Computed values

r2SCAN+rVV10 run on SnAu₂Y₂ in P4₂/mnm finished: formation energy = -0.93 eV per atom
r2SCAN+rVV10 run on hexagonal Ge2Sb2Te5 in P-3m1 finished: formation energy = -0.09 eV per atom [expt.: formation enthalpy = -96.16 kJ/mol (layered tetradymite-like, 298 K, silver-saturated, extrapolated from 455-505 K, EMF of galvanic cells)]
r2SCAN run on BiNi₂S in Pmma finished: formation energy = -0.24 eV per atom
r2SCAN run on Au2S in Pn-3m finished: formation energy = -0.11 eV per atom
r2SCAN+rVV10 run on CsBiGeS4 in P21/c finished: formation energy = -0.79 eV per atom
r2SCAN run on TiNi₂Si in P6₃/mmc finished: formation energy = -0.70 eV per atom
r2SCAN run on SnMg₈ in I4/mmm finished: formation energy = -0.04 eV per atom
r2SCAN+rVV10 run on In24IrAs7Se48 in P1 finished: formation energy = -0.51 eV per atom
r2SCAN+rVV10 run on rock-salt YTe in Fm3̄m finished: formation energy = -1.54 eV per atom
B3LYP run on ordered SiSe₀.₀₆₂₅S₁.₉₃₇₅ in C2 finished: formation energy = -0.69 eV per atom
r2SCAN run on orthorhombic NiYO₃ perovskite finished: formation energy = -2.52 eV per atom
r2SCAN run on NbLiN₂ in Pnma finished: formation energy = -1.14 eV per atom
r2SCAN+rVV10 run on Mn₂Na₂S₃ in C2/c finished: formation energy = -1.24 eV per atom
r2SCAN+rVV10 run on Cu(CO)(HSO₄) in P2₁/c finished: formation energy = -1.06 eV per atom
r2SCAN run on Cu₁₃Si₂ in P1̄ finished: formation energy = -0.03 eV per atom
r2SCAN run on fergusonite NbLaO₄ in C2/c finished: formation energy = -3.42 eV per atom
r2SCAN run on MoHf₂C₃ in P3̄m1 finished: formation energy = -0.71 eV per atom
r2SCAN run on ordered Sn₀.₇₅Ge₀.₂₅O₂ in Immm finished: formation energy = -1.82 eV per atom
r2SCAN run on IrTiO₄ in Cmmm finished: formation energy = -2.07 eV per atom
r2SCAN run on InEr₃S₆ in Cmc2₁ finished: formation energy = -1.97 eV per atom
r2SCAN run on Zr2TcAu in Fm-3m finished: formation energy = -0.43 eV per atom
r2SCAN+rVV10 run on CuC2H4SI in P4/n finished: formation energy = -0.16 eV per atom
r2SCAN run on AlGaFe₃ in R3̄m finished: formation energy = -0.07 eV per atom
r2SCAN run on skutterudite Co₂Ge₃Se₃ finished: formation energy = -0.32 eV per atom
r2SCAN+rVV10 run on GdLa₂O₃ in P3̄m1 finished: formation energy = -3.12 eV per atom
r2SCAN run on Y₂AsO in R3̄m finished: formation energy = -2.24 eV per atom
r2SCAN run on L12 Pd₃Fe finished: formation energy = -0.15 eV per atom [expt.: formation enthalpy = -0.1658 eV/atom (high-temperature direct synthesis calorimetry)]
OFR2 run on C15 CaNi2 in Fd-3m finished: formation energy = -0.16 eV per atom
r2SCAN run on Gd2Ru3Al in P63/mmc finished: formation energy = -0.43 eV per atom
PBEsol run on Co₂U in Fd3̄m finished: formation energy = -0.24 eV per atom
r2SCAN run on Ba2Mg6Si3 in P-62m finished: formation energy = -0.27 eV per atom
r2SCAN+rVV10 run on HfGeSe₃ in R3̄ finished: formation energy = -0.90 eV per atom